## hexagonal Y2InGaO6 (space group P-6m2), +2% [11-20] uniaxial strain
LDA results
average electron effective mass: 0.37 mₑ

## monoclinic Sc2ZnSiO6 (space group P21/c), [100]–[010] shear strain: +1.5%
HSEsol results
theoretical bandgap: 6.2 eV

## calcite-type aluminum orthoborate, -1.5% biaxial strain parallel to (0001)
PBEsol results
lattice constant a: 4.410 Å
lattice parameter c: 13.85 Å
density ρ: 3.665 g cm⁻³
average nearest-neighbor distance ⟨d_NN⟩: 1.482 Å
smallest first-neighbour distance of aluminum: 1.908 Å
longest center-to-vertex distance in the Al coordination polyhedron: 1.908 Å
measured: unstrained AlBO3 (R-3c): a = 4.464, c = 13.745 Å (diffraction)

## Dy5Fe2Rh12C10 (space group Fmmm)
PBE results
lattice constant a: 5.304 Å
unit cell dimension b: 9.080 Å
lattice parameter c: 30.70 Å